Calculated properties

compound & space group & case & experimental value & theory & remark & intrinsic resistivity at 300 K [micro-ohm cm] \\
\hline
B2 MgAg & Pm-3m & at 10 GPa & MgAg (Pm-3m) at ambient pressure: resistivity = 4.873 μΩ cm & GGA-PBEsol & - & 2.8 \\
diniobium carbide & P-3m1 & - & Nb2C (hcp, P63/mmc): resistivity = 65 μΩ cm (298 K) & r²SCAN & - & 23.0 \\
TaW2Nb & F-43m & - & - & r²SCAN & - & 7.1 \\
iridium & - & ε_biax = +3% in the (001) plane & unstrained Ir (Fm-3m): resistivity = 5.3 μΩ cm (293 K) & GGA-PBEsol & - & 5.7 \\
fcc calcium & Fm-3m & - & resistivity = 3.45 μΩ cm (298 K) & r²SCAN & - & 5.9 \\
NaCl-type lanthanum monosulfide & - & - & resistivity = 25 μΩ cm (295 K) & r²SCAN & - & 18.2 \\
D022 TaAl3 & I4/mmm & at 9 GPa & TaAl3 (I4/mmm) at ambient pressure: resistivity = 141.9 μΩ cm & GGA-PBEsol & doubtful & 18.7 \\
ZrHfGeSi & P4/mmm & - & - & GGA-PBEsol & - & 35.5 \\